Simulation summary

[DFT-PBEsol] Mn2OTe (Pmm2, #25): volume = 17.0 Å³/atom
[GFN1-xTB (tight binding)] h-BN (P6_3/mmc, #194), +0.5% uniaxial deformation along [1-100]: volume = 9.2 Å³/atom [expt.: unstrained BN (P63/mmc): volume 9.04 Å³/atom (diffraction)]
[DFT-PBEsol] B2AlSb3 (I-4m2, #119): volume = 21.4 Å³/atom
[AM05] SnAs2S2Te2 (I-4m2, #119): volume = 24.9 Å³/atom
[PET-OMat-S (machine-learned potential)] Tl4C3 (thallium carbide) (R-3m, #166): volume = 19.9 Å³/atom
[PET-OMat-S (machine-learned potential)] Hg2ScSe3F (P-6m2, #187): volume = 20.9 Å³/atom
[DFT (LDA)] Ag3Sb (Pm-3m): volume = 18.0 Å³/atom [expt.: Ag3Sb (Pmm2): volume 18.93 Å³/atom (diffraction)]
[DFT-PBEsol] WS3 (P6/mmm), at 6 GPa: volume = 25.4 Å³/atom